{"compound": "In3PSb2", "space_group": "Imm2", "system": "(010) surface, 13.4 Å film", "method": "PBE+D3(BJ)", "calculated band gap [eV]": 0.4}
{"compound": "h-BN-type magnesium oxide", "lab value": "MgO (phase not stated): band gap 7.8 eV (bulk value, approximate)", "method": "HSE06", "calculated band gap [eV]": 4.9}
{"compound": "orthorhombic Ta₂NbGe₆", "space_group": "#21", "method": "PBEsol", "calculated band gap [eV]": 0.0}
{"compound": "calcite-type cadmium carbonate", "method": "HSE06@PBE", "calculated band gap [eV]": 4.7}
{"compound": "hexagonal close-packed aluminum(112̄0) slab", "system": "film thickness 8.5 Å", "lab value": "bulk Al (phase not stated): band gap 0 eV (a metal, no gap)", "method": "PBEsol", "calculated band gap [eV]": 0.0}
{"compound": "LiH", "space_group": "Fm-3m", "system": "(001) surface, 22.1 Å film", "method": "PBE0@PBE", "calculated band gap [eV]": 3.9}
{"compound": "3R-molybdenum diselenide", "system": "nanosheet, N = 4 layers", "lab value": "MoSe2 (R3m): optical gap 1.54 eV (nanostructure, 1 layer, photoluminescence)", "method": "LDA (VWN)", "calculated band gap [eV]": 0.8}
{"compound": "monoclinic ordered GeSe₀.₇₅S₀.₂₅", "space_group": "#6", "lab value": "GeSe0.75S0.25 (alloy, Pnma): band gap 1.27 eV (nanostructure, diffuse reflectance)", "method": "rev-vdW-DF2", "calculated band gap [eV]": 0.8}
{"compound": "CrMoCN", "space_group": "P3m1", "method": "r2SCAN", "remark": "doubtful", "calculated band gap [eV]": 0.0}
{"compound": "rhombohedral barium titanate", "lab value": "BaTiO3 (tetragonal, P4mm): band gap 3.3 eV", "method": "TPSS", "calculated band gap [eV]": 2.7}
{"compound": "monoclinic Nb₂S₅(100) slab", "space_group": "#5", "system": "film thickness 11.7 Å", "method": "HSE06+D3(BJ)", "calculated band gap [eV]": 1.3}
{"compound": "VO2", "system": "(100) film, about 11 Å thick, with S for the outermost O", "method": "WC", "calculated band gap [eV]": 0.0}
{"compound": "rhombohedral ordered Mg₀.₅Hg₀.₅S(112̄0) slab", "space_group": "#160", "system": "film thickness 8.3 Å", "method": "HSE06@PBE", "calculated band gap [eV]": 2.6}
{"compound": "orthorhombic WMoGeSi₃(010) slab", "space_group": "#38", "system": "film thickness 4.6 Å", "method": "PBEsol", "calculated band gap [eV]": 0.0}
{"compound": "orthorhombic WMoSe₃Te", "space_group": "#31", "system": "nanosheet, number of layers: 1", "method": "HSE06@PBE", "calculated band gap [eV]": 1.8}
{"compound": "orthorhombic Al₅P₂As₂Sb(010) slab", "space_group": "#44", "system": "film thickness 8.1 Å", "method": "PBEsol", "calculated band gap [eV]": 0.6}